Calculated properties

Formula	Space group	System	Functional	Remark	Result	observed
TiVSe2Te2	-	sheet, -2% biaxial strain in its plane	DFT-LDA	-	net magnetization 0.10 μB/atom	-
STeW	R3m, no. 160	-	DFT-LDA	-	electron effective mass 0.43 mₑ	-
Al4AsPSb2	Pm	-	PET-MAD-S 1.6 (machine-learned potential)	without LO-TO splitting	top zone-centre optical mode 398 cm-1	-
ordered Cd0.5Zn0.5Cl2	-	2D slab, +2% biaxial strain in its plane	DFT (PBE)	-	electron affinity (EA) 4.07 eV	-
AgLiClBr	P3m1	+3% biaxial strain in the (10-10) plane	GW (G0W0 from PBE)	-	computed lowest direct band-gap energy E_dir 3.897 eV	-
N3W2Zr	I4/mmm, no. 139	on the lattice of ZrTi2N3	DFT (PBEsol)	-	computed VBM–CBM gap 0.00 eV	-
NiAs-type chromium antimonide	-	+1.2% biaxial strain in the (10-10) plane	WC	-	computed VBM–CBM gap 0.00 eV	unstrained CrSb (P63/mmc): band gap 0 eV (a metal, no gap)
Fe3PtPd4Ni4	Pmm2	-	AM05	doubtful: it includes the strain energy of another functional's geometry	ΔH_f -0.06 eV/atom	-